Calculations on rhombohedral ordered Sr₀.₅Ca₀.₅UO₄ (space group R3̄m) with HSE06 yield a calculated direct gap E_g^dir of 3.78 eV.
With HSE06, we obtain for orthorhombic Ca₃CdO₄ (space group Cmmm) a calculated direct gap E_g^dir of 4.55 eV and a calculated E_g (with SOC) of 4.25 eV.
With HSE06, we obtain for phenakite (Be₂SiO₄) a calculated direct gap E_g^dir of 7.97 eV, a volumetric mass density of 2.97 g/cc and a decomposition energy ΔE_d (compound minus competing phases) of -2 meV/atom. In experiments on Be2SiO4 (R-3), the band gap is 8.5 eV (single crystal, 300 K, estimate from VUV reflection and luminescence excitation spectra) and the density is 3 g/cm³ (phenacite).
Calculations on rhombohedral KScO₂ (space group R3̄m) with HSE06 yield a calculated direct gap E_g^dir of 5.90 eV, a volumetric mass density of 3.53 g/cc and a decomposition energy ΔE_d (compound minus competing phases) of -87 meV/atom. Experimentally, KScO2 (R-3m) has a density of 3.46 g/cm³ (α-NaFeO2 type, powder).
Calculations on rhombohedral CdSnF₆ (space group R3̄) with r2SCAN+rVV10 yield a calculated direct gap E_g^dir of 4.82 eV.
Calculations on tetragonal ordered GaSb₀.₅P₀.₅ (space group I4̄2d) with HSE06 yield a calculated direct gap E_g^dir of 1.71 eV and a calculated E_g (with SOC) of 1.51 eV.
With HSE06, we obtain for monoclinic Zn₂Be₅O₇ (space group C2) a calculated direct gap E_g^dir of 5.97 eV.
With r2SCAN, we obtain for Mg2PN3 (space group Cmc21) a calculated direct gap E_g^dir of 5.02 eV.